hexagonal CaKSb (No. 194) was studied in HSE06 hybrid DFT, where its theoretical direct gap Eg^dir equals 1.37 eV.
Within r2SCAN+rVV10, CrI2 (I41/amd) is found to have a maximum magnetic moment on an individual atom of 3.69 μB, a μ0M of 0.00 T and a ferromagnetic stabilization energy relative to the lowest competing magnetic order of -10 meV per magnetic atom. Experimentally, CrI2 (Cmc21) has an ordered moment of 2.95 μB (for Cr, 8 K, time-of-flight neutron powder diffraction).
Within r2SCAN meta-GGA, orthorhombic Cl6CoCs2V (No. 51) is found to have a mean atomic volume of 27.5 Å^3/atom.
tetragonal HgTe3Tl4 (No. 140) was studied in r2SCAN+rVV10, where its mean atomic volume equals 30.5 Å^3/atom.
TiVSb (P-3m1) was studied in DFT (PBE), where its shear modulus of elasticity equals 39 GPa and its modulus of elasticity equals 104 GPa.
cubic MnO4W (No. 216) was studied in r2SCAN+U, where its theoretical direct gap Eg^dir equals 4.27 eV.
rocksalt SnTe was studied in r2SCAN+rVV10, where its net magnetic moment μ equals 0.00 μ_B/atom.
tetragonal Ba2Pt2Zn (No. 139) was studied in r2SCAN meta-GGA, where its formation energy equals -0.60 eV per atom.